CaNi2P4 [I4/mmm] was studied in DFT-HSE06, where its theoretical bandgap equals 0.00 eV.

Within r²SCAN+D3(BJ), wolframite-type magnesium molybdate (at a pressure of 2 GPa) is found to have a theoretical bandgap of 2.92 eV. Experimentally, MgMoO4 (C2/m) at ambient pressure has a band gap of 4.97 eV (single crystal, optical absorption edge).

Within HISS+SOC, Pb2CuAs3 [Cc] ((010) in-plane biaxial strain of +3%, no out-of-plane cell relaxation) is found to have a theoretical bandgap of 0.00 eV.

Within LAK, TiNb2B4 [Immm] is found to have a theoretical bandgap of 0.00 eV.

Within B1WC, CdHgZn2Se4 [Cm] (-1% uniaxial strain along [100]) is found to have a theoretical bandgap of 1.18 eV.

SnPb3 [Pm-3m] was studied in WC, where its theoretical bandgap equals 0.00 eV.

Within DD-r²SCANH, Al4GaAs4Sb [Imm2] is found to have a theoretical bandgap of 1.94 eV.

HfTi2Mo [Immm] (on the lattice of HfTi2Cr) was studied in DFT-HSE06, where its theoretical bandgap equals 0.00 eV.

Within rVV10, ZnSnP2 [P-4m2] (+1.6% biaxial strain in the (001) plane) is found to have a theoretical bandgap of 0.43 eV. In the lab, unstrained ZnSnP2 (chalcopyrite, I-42d) shows a band gap of 1.66 eV (at Γ).

Within DFT-HSE06, TlNa2CsCl4 [P2/m] is found to have a theoretical bandgap of 4.64 eV.

Mn5Si [R32] was studied in WC, where its theoretical bandgap equals 0.00 eV.

Within B1WC, Ga3AlN4 [I-42m] (-1.5% uniaxial strain along [001]) is found to have a theoretical bandgap of 3.52 eV. In experiments on Ga3AlN4 (alloy, P63mc), the band gap is 3.95 eV (film, 106 nm, 300 K, spectroscopic ellipsometry).

yttrium monoaluminate [R-3c] was studied in DFT-HSE06, where its theoretical bandgap equals 6.82 eV.

Within DFT-HSE06, CdMg2 [C2/c] (at the lattice parameters of Mg2Rh) is found to have a theoretical bandgap of 0.00 eV.

SnCd3S3Te [R3m] was studied in TASK, where its theoretical bandgap equals 2.37 eV.

MgZnO2 [P4/mmm] (at 15 GPa) was studied in DFT-HSE06, where its theoretical bandgap equals 3.80 eV. In experiments on Mg0.5Zn0.5O (alloy), the band gap is 4.5 eV (film, metastable solid solution).

GaFe2B2 [Cmmm] was studied in DFT (LDA), where its theoretical bandgap equals 0.00 eV.

B2AsSb [P-4m2] (+1.5% shear deformation between [100] and [001]) was studied in DSH, where its theoretical bandgap equals 1.35 eV.

Within mBEEF, GaSrN [P4/nmm] (uniaxial [100] strain of -2%) is found to have a theoretical bandgap of 0.00 eV.

InAuCa2 [P4/mmm] was studied in DFT-PBEsol, where its theoretical bandgap equals 0.00 eV.

RhSrKH6 [F-43m] was studied in r²SCAN+D3(BJ)-ATM, where its theoretical bandgap equals 3.37 eV.

Within optB86b-vdW, LiY3Mg2 [P4/mmm] is found to have a theoretical bandgap of 0.00 eV.

rock-salt zinc monosulfide was studied in DFT-HSE06, where its theoretical bandgap equals 0.73 eV. Experimentally, ZnS (zincblende, F-43m) has a band gap of 3.68 eV (300 K).

Cu2MgGeTe3Se [Cm] was studied in evGW@r²SCAN, where its theoretical bandgap equals 0.62 eV.

dizinc pyrophosphate [C2/c] was studied in DD-RSH-CAM+SOC, where its theoretical bandgap equals 8.56 eV.

WZrN2 [P-6] was studied in HISS, where its theoretical bandgap equals 0.00 eV.

Within DFT-r2SCAN, MgBiO3 [R-3] (-2% biaxial strain in the (10-10) plane) is found to have a theoretical bandgap of 1.35 eV.

Within DFT-HSE06, ordered CdS0.4Te0.6 [I-4m2] is found to have a theoretical bandgap of 1.40 eV.

Mg3La [I4/mmm] was studied in DFT-HSE06, where its theoretical bandgap equals 0.00 eV. When Mg3La (Fm-3m) is measured, the band gap is 0 eV (a metal, no gap).

Ti3Ge5As [C2] was studied in HISS, where its theoretical bandgap equals 0.00 eV.

Within DFT-HSE06, BaSrZnGe [Amm2] (on the lattice of BaSrSnGe) is found to have a theoretical bandgap of 0.00 eV.

Within DD-RSH-CAM, AlB2N3 [Imm2] (+2% equibiaxial strain in (010)) is found to have a theoretical bandgap of 5.35 eV.